| crystal | symmetry | case | experiment | method | remark | bulk modulus [GPa] |
|---|---|---|---|---|---|---|
| Sc₆Y₂CN | Fm-3m, #225 | - | - | PET-OMat-S (machine-learned potential) | - | 71 |
| cesium cadmium chloride | Pm-3m, #221 | on the lattice of CsCdBr3 | - | DFT (PBEsol) | - | 15 |
| MgSnO3 | Pm-3m | - | - | MACE-MPA-0 (machine-learned potential) | - | 164 |
| Sn5Ge4Si | Cm | - | - | DFT-LDA | - | 57 |
| HfZr2N3 | C2/m | C2/m order | - | SevenNet-l3i5 (machine-learned potential) | - | 246 |
| AlB₄N₅ | R3m, #160 | - | - | GFN1-xTB (tight binding) | - | 292 |
| In₃P₂As | Imm2, #44 | - | - | DFT (PBEsol) | - | 63 |
| RuPtGeSi | Pmn21 | - | - | SevenNet-0 (machine-learned potential) | - | 139 |
| chromium(III) telluride | R-3, #148 | - | - | PET-OMat-S (machine-learned potential) | - | 34 |
| PtRu₆CuAl₈ | Pmmm, #47 | - | - | SevenNet-l3i5 (machine-learned potential) | - | 177 |
| BiSbSe₂Te | R3m, #160 | - | BiSbSe2Te (alloy, R-3m): bulk modulus 46.5 GPa (high-pressure X-ray diffraction) | optB88-vdW | - | 35 |
| B4N3P | P-6m2 | - | - | GFN1-xTB (tight binding) | doubtful: it relaxed to a cell whose proportions differ from the given one's by over 8% | 116 |